Calculated properties

## Zn4Sb3Te (I-42m, no. 121)
r2SCAN+rVV10 results
density: 5.72 g/cm³
energy above competing phases: 159 meV/atom
cohesive energy: 2.22 eV/atom
states at Fermi level: 0.51 per eV per atom

## YTiO3 (P21, no. 4)
HSE06, on the structure from r2SCAN+U results
electronic permittivity in HSE06: 5.98
observed: YTiO3 (Pnma): electronic permittivity = 4 (along a, 25 K, far-infrared ellipsometry)

## Sn19Ge4 (I-43m, no. 217)
r2SCAN results
energy of formation: 0.10 eV per atom

## Pr6OsTe2 (P-62m, no. 189)
anisotropic Eliashberg theory in r2SCAN results
superconducting temperature by anisotropic Eliashberg theory in r2SCAN: 1.9 K

## K3NiH4Br (P4/nmm), temperature: 300
r2SCAN results
lattice thermal conductivity in its best direction at 300 K by the Boltzmann equation in r2SCAN: 1.46 W/(m K)
mean lattice thermal conductivity with one isotope of each element at 300 K by the Boltzmann equation in r2SCAN: 1.30 W/(m K)
share of the heat-carrying phonons' scattering that is by four-phonon collisions at 300 K by the Boltzmann equation in r2SCAN: 15.0 %
free path beyond which half of the heat is carried at 300 K by the Boltzmann equation in r2SCAN: 10.9 nm
lattice thermal conductivity along a at 300 K by the Boltzmann equation in r2SCAN: 1.46 W/(m K)
lattice thermal conductivity along b at 300 K by the Boltzmann equation in r2SCAN: 1.46 W/(m K)

## MnNi4Al2Si(01-15) surface (R-3m, no. 166)
r2SCAN results
surface energy: 1.79 J/m²

## Ga2Al3SeI9 (R-3)
r2SCAN results
volume: 41.7 Å³ per atom

## CdSb2I2 (R-3m, no. 166)
r2SCAN+D4 results
net moment: 0.00 μB per atom

## CsPbSb (R-3m)
r2SCAN+rVV10 results
density: 6.04 g/cm³
cohesive energy: 2.66 eV/atom
states at Fermi level: 0.013 per eV per atom

## ordered BaZr0.875Ti0.125O3 (Pm-3m, no. 221)
r2SCAN results
shear modulus: 102 GPa
Young's modulus: 254 GPa

## ZnGa4Se5 (P-3m1, no. 164)
HSE06+D3 results
energy of formation: -0.66 eV per atom

## ScAl7As (P4/nmm)
r2SCAN results
density: 3.38 g/cm³
energy above competing phases: 105 meV/atom
cohesive energy: 3.81 eV/atom
states at Fermi level: 0.34 per eV per atom

## SnSb4As3 (R3m, no. 160)
r2SCAN results
spin polarisation of the current, negative for the minority spin: 0.00 %
lowest plasma frequency of any direction: 3.04 eV
highest plasma frequency of any direction: 3.33 eV
resistivity times mean free path: 32.6 10⁻¹⁶ Ω m²
resistivity times mean free path, along the best axis: 29.9 10⁻¹⁶ Ω m²
resistivity times mean free path, along the worst axis: 39.6 10⁻¹⁶ Ω m²

## LiVO3 (R3c)
r2SCAN results
largest coupling of a longitudinal thickness vibration: 38.9 %
largest longitudinal piezoelectric strain coefficient: 92.5 pC/N
largest longitudinal piezoelectric stress coefficient: 3.74 C/m²
largest transverse coefficient e31,f of a clamped film: 6.17 C/m²
largest longitudinal piezoelectric voltage coefficient: 166.1 mV m/N
largest harvesting figure e31,f²/ε: 77.6 GPa

## ordered Mg0.5Zn0.5Br2 (P21/c, no. 14)
r2SCAN results
bulk modulus: 15 GPa

## La6Al14Sn18Ge2Sb19 (P-3m1, no. 164)
r2SCAN, with independent particles results
film's extinction coefficient k at 365 nm: 2.45
film's refractive index n at 365 nm: 3.88

## Ba4YBi2TaO12 (P2/m, no. 10)
r2SCAN results
energy of formation: -2.72 eV per atom

## RuAl2 (I4/mmm, no. 139)
r2SCAN results
shear modulus: 139 GPa
Young's modulus: 333 GPa

## Ca3B7C13 (Pmm2), spin-orbit: if heavy
isotropic Eliashberg theory in r2SCAN results
superconducting temperature by isotropic Eliashberg theory: 31.1 K

## Hg2TeI2 (P212121, no. 19)
r2SCAN+rVV10 results
energy of formation: -0.26 eV per atom

## ordered Rb0.25K0.5Na2.25Bi (P4/mmm, no. 123)
r2SCAN+rVV10 results
density: 4.26 g/cm³
energy above competing phases: 7 meV/atom
cohesive energy: 1.95 eV/atom

## LaYSbTe (R3m, no. 160), spin-orbit: if heavy
the bands' velocities (r2SCAN, with PBEsol's spin-orbit correction) results
plasma energy in r2SCAN, with any correction for spin-orbit coupling: 4.05 eV

## Hg2SiSe4 (P-42m)
r2SCAN results
bulk modulus: 36 GPa

## CoRu3Sb9Te3 (R3, no. 146)
r2SCAN results
shear modulus: 65 GPa
Young's modulus: 159 GPa